First-principles data

* Sb2FeAlO6 (C2/m): MACE-MPA-0 (machine-learned potential) (remark: without LO-TO splitting) highest optical phonon frequency at Γ 705 cm-1
* Ga1 N3 Sc2 (P-3m1, No. 164), at the lattice parameters of Sc2InN3: DFT-PBEsol (remark: without LO-TO splitting) highest optical phonon frequency at Γ 580 cm-1
* Mo1 Se8 Ta2 (Cmmm, No. 65): PET-OMAD-S (machine-learned potential) (remark: without LO-TO splitting) highest optical phonon frequency at Γ 323 cm-1
* MgY2O4 (I4/mmm): MACE-MPA-0 (machine-learned potential) (remark: without LO-TO splitting) highest optical phonon frequency at Γ 808 cm-1
* CaF2-type CoSi2, ε_[111] = +2.4%, uniaxial: DFT (LDA) (remark: without LO-TO splitting) highest optical phonon frequency at Γ 346 cm-1
* Ga1 Na1 Se2 (I4/mcm, No. 140): PET-OMat-S (machine-learned potential) (remark: without LO-TO splitting) highest optical phonon frequency at Γ 267 cm-1
* Al1 In2 O6 Sc1 (R3, No. 146): SevenNet-0 (machine-learned potential) (remark: without LO-TO splitting) highest optical phonon frequency at Γ 623 cm-1
* AlInN2 (P3m1): DFT (LDA) (remark: without LO-TO splitting) highest optical phonon frequency at Γ 723 cm-1
* galena (PbS) (Fm-3m): DFT-PBEsol (remark: without LO-TO splitting) highest optical phonon frequency at Γ 75 cm-1; vs measured: highest zone-centre phonon 65.04 cm⁻¹ (300 K, zone-centre TO phonon)
* ordered InAs0.5P0.5 (P-4m2, No. 115), (001) plane strained biaxially by -2.4%: DFT (r2SCAN) (remark: without LO-TO splitting) highest optical phonon frequency at Γ 311 cm-1
* rock-salt SrSe: DFT (r2SCAN) (remark: without LO-TO splitting) highest optical phonon frequency at Γ 137 cm-1; vs measured: zone-centre TO phonon 141 cm⁻¹
* PbAl2SnO6 (P-3m1): SevenNet-l3i5 (machine-learned potential) (remark: without LO-TO splitting) highest optical phonon frequency at Γ 762 cm-1